PtSnS2Te2 [Imm2] / PBEsol / D(E) averaged from about 0.4 eV below to about 0.4 eV above E_F 0.279 states/eV per atom / arithmetic mean of the Voigt and Reuss shear moduli 19.23 GPa / VRH-averaged elastic modulus E 48.08 GPa / Hill-averaged Poisson ratio 0.250 / isotropic aggregate V_P 2.909 km s⁻¹ / isotropic aggregate V_S 1.679 km s⁻¹
Sc2AsSb [P63/mmc] / r²SCAN (remark: doubtful) / D(E) averaged from about 0.4 eV below to about 0.4 eV above E_F 0.198 states/eV per atom
Cu2Sb-type MnAlGe [P4/nmm] / PBEsol / cell length a 3.851 angstrom / c 5.816 angstrom [expt.: a = 3.914 Å]
AgAuHf [I4mm] / r2SCAN+rVV10 / D(E) averaged from about 0.4 eV below to about 0.4 eV above E_F 0.440 states/eV per atom
Sn3Ni2 [R-3c] / HSEsol / computed electronic band gap 0.00 eV
Sn2Si5C [I-4] / LDA / m_e* 0.24 m_0
BaSr2S3 [Immm], Cl substituting for S (site 1 of 2), 1 in 15 / HSE06 / substitution energy E_sub 0.78 eV
Pt3SrBa3 [R-3], (0001)-oriented surface, 12.0 Å slab / r2SCAN+SOC / surface energy σ 0.41 J m-2